Computed values

Q: What does DFT-r2SCAN give for DyTl (space group Pm-3m)?
A: The cell volume per atom is 26.7 Å³ per atom.
In the lab, it shows a volume of 26.22 Å³/atom (diffraction).